Computed values

## monoclinic RbCsH2Se2 in Pm, no. 6
DFT (PBEsol) results
cell volume per atom: 30 A^3/atom

## NbMoSSe3 in P3m1
r2SCAN+rVV10 results
cell volume per atom: 21 A^3/atom

## orthorhombic K4FrBr5 in Immm, no. 71
DFT (r2SCAN) results
cell volume per atom: 40 A^3/atom

## OsB in I41md
DFT (r2SCAN) results
cell volume per atom: 10 A^3/atom

## ZnCd3S4 in Pm-3m
SevenNet-0 (machine-learned potential) results
cell volume per atom: 20 A^3/atom

## cubic ZnSe in Fm-3m, no. 225, under biaxial strain of +1% in the (001) plane
PET-OMat-S (machine-learned potential) results
cell volume per atom: 20 A^3/atom
measured: unstrained ZnSe (F-43m): volume 22.55 Å³/atom (diffraction)

## tetragonal CuAg2Mg in I4/mmm, no. 139, under biaxial strain of +1.2% in the (110) plane
HSE12s results
cell volume per atom: 17 A^3/atom

## trigonal Zn3CdS3Te in P3m1, no. 156
PET-MAD-S 1.6 (machine-learned potential) results
cell volume per atom: 23 A^3/atom

## rhombohedral Mg2BaAs2O8 in R-3, no. 148, pressure: 4.5 GPa
r2SCAN+D4 results
cell volume per atom: 12 A^3/atom

## tetragonal Ga3P2Sb in I-4m2, no. 119
N12 results
cell volume per atom: 22 A^3/atom

## rhombohedral Sc2SiTe in R-3m, no. 166
OFR2 results
cell volume per atom: 23 A^3/atom

## trigonal ordered Cd0.875Zn0.125Se in P3m1, no. 156
SG4 results
cell volume per atom: 28 A^3/atom

## CrB-type CaSi, ε_[100] = -3%, uniaxial
DFT (r2SCAN) results
cell volume per atom: 23 A^3/atom
measured: unstrained CaSi (Cmcm): volume 24.22 Å³/atom (diffraction)

## orthorhombic Zn2Hg3Se2Te3 in Imm2, no. 44
Stillinger-Weber (force field) results
cell volume per atom: 29 A^3/atom

## RbMgAgTe2 in I-4m2
hybrid DFT (HSE06) results
cell volume per atom: 33 A^3/atom

## VMo2 in P-3m1
DFT (PBEsol) results
cell volume per atom: 14 A^3/atom